crystal	space group	system	functional	remark	result	measured
OsSb2O7	P-1	-	r2SCAN+rVV10	-	cell volume per atom 12.0 Å3/atom	-
V8Cr4Ni3Si (vanadium chromium nickel silicide)	Cmmm	-	r²SCAN	-	E_f -0.16 eV atom⁻¹	-
InBi (indium bismuthide)	P4/nmm	-	derived from ABINIT (r2SCAN) and from the RPA on formation and cohesion (on r2SCAN's orbitals)	-	RPA correction to the DFT formation energy 0.04 eV atom⁻¹	-
wurtzite-derived zinc silicon nitride	-	-	HSE06	-	computed bandgap 4.86 eV	-
Ag3RuCl6 (silver ruthenium chloride)	P6_3/m	-	r2SCAN+rVV10	-	E_f -0.71 eV atom⁻¹	-
intermetallic Y2Cr3Sn5	Pmma	-	r²SCAN	-	E_f -0.36 eV atom⁻¹	-
intermetallic NaZn2	Fd-3m	-	r²SCAN	-	density ρ 4.70 g/cm³; E_coh per atom 1.38 eV atom⁻¹; density of states at the Fermi level 0.225 per eV per atom	-
Ra2SiO4	P-3m1	-	r²SCAN	-	elastic shear modulus 29 GPa; Young's modulus 75 GPa	-
AgSbO3	Fd-3m	-	r²SCAN	-	elastic shear modulus 75 GPa; Young's modulus 192 GPa	-
CrV2O7	C2/c	-	r²SCAN	-	cell volume per atom 9.9 Å3/atom	-
As2O3F4	C2/c	-	r²SCAN	-	compression modulus 19 GPa	-
Gd2Mg2O5 (gadolinium magnesium oxide)	P-1	-	r²SCAN	-	cell volume per atom 12.9 Å3/atom	-
CuCo3O4 (copper cobalt oxide)	P-3m1	-	r2SCAN+U	-	cell volume per atom 10.4 Å3/atom	-
SnNbF6 (tin niobium fluoride)	P-1	-	HSE06+D3	the magnetic order is undecided	highest magnetic moment on any atom 0.48 μ_B; saturation magnetisation μ_0M_s 0.09 T	-
BiFe10O16 (bismuth iron oxide)	C2/m	-	r2SCAN+U	-	E_f -1.54 eV atom⁻¹	-
R-niobium pentoxide	-	NSP calculation	r2SCAN+rVV10	-	cell volume per atom 13.9 Å3/atom	Nb2O5 (C2/m): volume 14.64 Å³/atom (diffraction)
intermetallic WRu	Pnma	NSP calculation	r²SCAN	-	cell volume per atom 14.8 Å3/atom	-
BaPbZr2O6	R3	-	AFQMC on cohesion (with the RPA's size correction)	-	E_coh (AFQMC) 6.59 eV atom⁻¹; correlation share of E_coh 36 %	-
Ni6Co2Mn6MoO24	P-3	-	HSE06	-	elastic modulus E at the HSE06 level 308 GPa; elastic shear modulus μ at the HSE06 level 121 GPa; HSE06 bulk modulus 223 GPa; modulus of elasticity in the stiffest direction 325 GPa	-
intermetallic YFeOs	Cmcm	-	r²SCAN	-	highest magnetic moment on any atom 2.88 μ_B; saturation magnetisation μ_0M_s 0.56 T; unsigned degree of spin polarisation at EF 16 %; FM stabilisation energy against the most favourable competing order 20 meV per magnetic atom	-
intermetallic Pd4Cu5	P-3m1	NSP calculation	r²SCAN	-	density ρ 10.49 g/cm³; E_coh per atom 4.09 eV atom⁻¹; density of states at the Fermi level 0.336 per eV per atom	-
AlGe3N5	C2/m	-	r²SCAN	-	energy relative to the most stable decomposition products 50 meV per atom	-
TaFe2	P63/mmc	(20-23) surface	r²SCAN	-	surface energy 3.06 J m-2	-
Li2Cu4AuAsCl	P4/nmm	-	HSE06	-	computed bandgap 0.00 eV	-